Calculated properties

* CuAu-ordered GaAlN2: r2SCAN density ρ 4.745 g/cc, ⟨dNN⟩ 1.906 angstrom, lattice parameter a 3.140 angstrom, unit-cell parameter c 4.425 angstrom, shortest distance between gallium and a neighbouring atom 1.951 angstrom
* B2NSb (space group P-6m2): rev-vdW-DF2 density ρ 4.242 g/cc, ⟨dNN⟩ 1.941 angstrom, lattice parameter a 3.362 angstrom, unit-cell parameter c 6.294 angstrom, mean bond length between the Sb site and its 3 nearest neighbours 1.941 angstrom
* tin monocarbide (space group P6_3mc): PBE density ρ 6.599 g/cc, ⟨dNN⟩ 2.202 angstrom, lattice parameter a 3.596 angstrom, unit-cell parameter c 23.50 angstrom, mean bond length between the Sn site and its 4 nearest neighbours 2.202 angstrom
* Ir3O4 (space group Fd-3m): PBE density ρ 12.24 g/cc, ⟨dNN⟩ 2.091 angstrom, lattice parameter a 8.858 angstrom, mean distance between the Ir site and its first-shell neighbors 2.102 angstrom
* Cu (space group Fm-3m): LDA density ρ 9.701 g/cc, ⟨dNN⟩ 2.487 angstrom, lattice parameter a 3.517 angstrom, mean bond length between the Cu site and its 12 nearest neighbours 2.487 angstrom; vs expt.: density = 8.89 g/cm³ (rolled), a = 3.615 Å (face-centered cubic, 300 K)
* Ta2NbWS8 (space group P2/m): PBE density ρ 6.384 g/cc, ⟨dNN⟩ 2.422 angstrom, lattice parameter a 6.189 angstrom, lattice parameter b 3.310 angstrom, unit-cell parameter c 11.37 angstrom, lattice parameter β (conventional cell) 90.10 °
* ScBiAl2O6 (space group P4/mmm): LDA density ρ 6.867 g/cc, ⟨dNN⟩ 1.963 angstrom, lattice parameter a 3.653 angstrom, unit-cell parameter c 7.319 angstrom, mean bond length between the Sc site and its 12 nearest neighbours 2.545 angstrom
* ferrous sulfide (space group I-4m2): PBE density ρ 4.351 g/cc, ⟨dNN⟩ 2.217 angstrom, lattice parameter a 3.594 angstrom, unit-cell parameter c 5.193 angstrom, mean bond length between the Fe site and its 4 nearest neighbours 2.217 angstrom; vs expt.: FeS (hexagonal): density = 4740 kg/m³, or 4.74 g/cm³ (298 K)
* silver metaborate (space group P2_1/c): PBEsol density ρ 5.526 g/cc, ⟨dNN⟩ 1.592 angstrom, lattice parameter a 6.421 angstrom, lattice parameter b 4.465 angstrom, unit-cell parameter c 6.324 angstrom, lattice parameter β (conventional cell) 92.46 °
* As4S3Te3 (space group Immm): LDA density ρ 5.938 g/cc, ⟨dNN⟩ 2.701 angstrom, lattice parameter a 4.085 angstrom, lattice parameter b 5.602 angstrom, unit-cell parameter c 19.03 angstrom, mean bond length between the As site and its 6 nearest neighbours 2.791 angstrom
* RuCoPtNi (space group Pmmm): PBEsol density ρ 13.85 g/cc, ⟨dNN⟩ 2.562 angstrom, lattice parameter a 3.547 angstrom, lattice parameter b 3.698 angstrom, unit-cell parameter c 3.783 angstrom, mean bond length between the Ru site and its 12 nearest neighbours 2.600 angstrom
* double perovskite Ba2CoWO6, (001)-plane biaxial strain: -1.5%: PBEsol density ρ 7.986 g/cc, ⟨dNN⟩ 2.114 angstrom, shortest bond length from Ba to its first coordination sphere 2.795 angstrom, largest Ba–ligand distance in the first coordination shell 2.842 angstrom, lattice strain perpendicular to the (001) planes 1.902 %
* boron monophosphide (space group R3m): r²SCAN+rVV10 density ρ 2.109 g/cc, ⟨dNN⟩ 1.849 angstrom, lattice parameter a 3.202 angstrom, unit-cell parameter c 11.12 angstrom, mean bond length between the P site and its 3 nearest neighbours 1.849 angstrom; vs expt.: BP (cubic, F-43m): density = 2.97 g/cm³
* Mo2SSe2Te (space group P3m1): r²SCAN+D3(BJ) density ρ 6.770 g/cc, ⟨dNN⟩ 2.523 angstrom, lattice parameter a 3.322 angstrom, unit-cell parameter c 13.08 angstrom, mean bond length between the Mo site and its 6 nearest neighbours 2.547 angstrom
* Ru2AlO4 (space group Fd-3m): PBEsol density ρ 6.728 g/cc, ⟨dNN⟩ 1.876 angstrom, lattice parameter a 8.334 angstrom, mean bond length between the Ru site and its 6 nearest neighbours 2.092 angstrom
* TaZr2C3 (space group I4/mmm): PBEsol density ρ 9.153 g/cc, ⟨dNN⟩ 2.251 angstrom, lattice parameter a 3.247 angstrom, unit-cell parameter c 13.75 angstrom, mean bond length between the C site and its 6 nearest neighbours 2.295 angstrom
* Pb2SnTiO6 (space group P4mm): PBE density ρ 8.167 g/cc, ⟨dNN⟩ 2.064 angstrom, lattice parameter a 5.665 angstrom, unit-cell parameter c 4.289 angstrom, shortest distance between lead and a neighbouring atom 2.547 angstrom
* boron antimonide (space group Pm-3m): PBE density ρ 6.716 g/cc, ⟨dNN⟩ 2.772 angstrom, lattice parameter a 3.200 angstrom, mean bond length between the B site and its 14 nearest neighbours 2.955 angstrom
* VCoP2S6 (space group C2): rVV10 density ρ 3.132 g/cc, ⟨dNN⟩ 2.146 angstrom, lattice parameter a 5.876 angstrom, lattice parameter b 10.36 angstrom, unit-cell parameter c 6.629 angstrom, lattice parameter β (conventional cell) 106.9 °
* lanthanum orthophosphate (space group Cmcm): PBE density ρ 5.366 g/cc, ⟨dNN⟩ 1.769 angstrom, lattice parameter a 3.924 angstrom, lattice parameter b 13.18 angstrom, unit-cell parameter c 5.598 angstrom, mean bond length between the P site and its 6 nearest neighbours 1.946 angstrom; vs expt.: LaPO4 (monazite, P21/c): density = 5.08 g/cm³ (calculated from cell)
* La3Y3TaNbSe14 (space group P1): PBEsol density ρ 6.138 g/cc, ⟨dNN⟩ 2.670 angstrom, lattice parameter a 8.083 angstrom, lattice parameter b 8.128 angstrom, unit-cell parameter c 9.203 angstrom, mean distance between the Se site and its first-shell neighbors 2.771 angstrom
* MnPtPd2Ni4 (space group P4mm): r2SCAN density ρ 11.33 g/cc, ⟨dNN⟩ 2.556 angstrom, lattice parameter a 3.728 angstrom, unit-cell parameter c 7.357 angstrom, mean bond length between the Mn site and its 12 nearest neighbours 2.607 angstrom
* hcp iridium: PBEsol density ρ 22.56 g/cc, ⟨dNN⟩ 2.708 angstrom, lattice parameter a 2.721 angstrom, unit-cell parameter c 4.412 angstrom, mean bond length between the Ir site and its 12 nearest neighbours 2.715 angstrom; vs expt.: Ir (fcc, Fm-3m): density = 22420 kg/m³ (290 K)
* InGaAlP3 (space group Imm2): PBEsol density ρ 3.861 g/cc, ⟨dNN⟩ 2.396 angstrom, lattice parameter a 3.945 angstrom, lattice parameter b 3.953 angstrom, unit-cell parameter c 16.80 angstrom, mean bond length between the P site and its 4 nearest neighbours 2.422 angstrom